DFT results

1. delafossite YCuO2 (space group R-3m): r²SCAN shear modulus 36 GPa, Young's modulus 100 GPa
2. CoNiGa2 (space group Fm-3m): the RPA on formation and cohesion (on r2SCAN's orbitals) RPA cohesive energy 3.74 eV per atom
3. calcium pyrotantalate (Ca2Ta2O7) (space group Fd-3m): the RPA on formation and cohesion (on r2SCAN's orbitals) RPA cohesive energy 6.57 eV per atom, random-phase-approximation (RPA) formation energy -3.26 eV per atom
4. potassium tetrafluoroargentate(III) (KAgF4) (space group I4/mcm): r²SCAN volume 16.4 A^3/atom [lab value: volume 16.17 Å³/atom (diffraction)]